{"compound": "monoclinic FeTaO₄", "space_group": "P2/c, no. 13", "method": "r²SCAN", "formation energy from the elements [eV atom⁻¹]": -2.52}
{"compound": "CsRbSn2Cl6", "space_group": "P4/mmm", "method": "PBEsol", "electron band mass [m0]": 0.13}
{"compound": "CuInSSe", "space_group": "R3m", "method": "PET-OMat-S (machine-learned potential)", "formation energy from the elements [eV atom⁻¹]": -0.29}
{"compound": "monoclinic Ti₅NbN₆", "space_group": "C2/m, no. 12", "system": "(001) in-plane biaxial strain of +3%", "method": "CHGNet 0.3.0 (machine-learned potential)", "average volume per atom [Å^3/atom]": 10.1}
{"compound": "TaPt3Se8", "space_group": "P2/m", "method": "WC", "remark": "doubtful: it includes the strain energy of another functional's geometry", "formation energy from the elements [eV atom⁻¹]": -0.40}
{"compound": "triclinic Re₂O₄Cl₅", "space_group": "P1, no. 1", "system": "under biaxial strain of +1.5% in the (001) plane, other dimensions fixed", "method": "HSE06@PBE", "maximum spin magnetic moment on a single atom [Bohr magnetons]": 0.679}
{"compound": "cubic W₃Pt", "space_group": "Pm3̄m, no. 221", "method": "PBE", "K_0 [GPa]": 300}
{"compound": "hexagonal LaGaPb", "space_group": "P6₃/mmc, no. 194", "method": "MACE-MPA-0 (machine-learned potential)", "remark": "without LO-TO splitting", "highest Γ-point phonon frequency [cm^-1]": 174}
{"compound": "cubic Pb₂TiZrO₆", "space_group": "Fm3̄m, no. 225", "method": "r²SCAN", "remark": "doubtful", "electron band mass [m0]": 0.79}
{"compound": "cubic HfNiGe", "space_group": "F4̄3m, no. 216", "system": "in the unit cell of HfNiSn", "method": "PBE", "total magnetic moment per atom [μ_B/atom]": 0.00}
{"compound": "orthorhombic Nb₈N₅", "space_group": "Cmmm, no. 65", "method": "r²SCAN", "calculated band gap E_g [eV]": 0.00}
{"compound": "trigonal SrMg₂N₂", "space_group": "P3̄m1, no. 164", "method": "PET-MAD-S 1.6 (machine-learned potential)", "VRH shear modulus G [GPa]": 74.47, "VRH-averaged elastic modulus E [GPa]": 177.2, "C11 [GPa]": 191.2, "C12 [GPa]": 44.08, "C13 [GPa]": 50.33, "C33 [GPa]": 185.6}
{"compound": "cubic W₇Co", "space_group": "Im3̄m, no. 229", "method": "PBEsol", "total magnetic moment per atom [μ_B/atom]": 0.18}
{"compound": "hexagonal ordered Co₂Si₀.₅Ge₀.₅", "space_group": "P6̄m2, no. 187", "method": "r²SCAN", "average volume per atom [Å^3/atom]": 10.8}
{"compound": "Hf8Al4CN3", "space_group": "P-3m1", "system": "+1.5% biaxial strain in the (0001) plane", "method": "PBEsol", "average volume per atom [Å^3/atom]": 15.9}
{"compound": "wurtzite HgSe", "method": "PET-OMAD-S (machine-learned potential)", "average volume per atom [Å^3/atom]": 28.8, "lab value": "HgSe (F-43m): volume 28.15 Å³/atom (diffraction)"}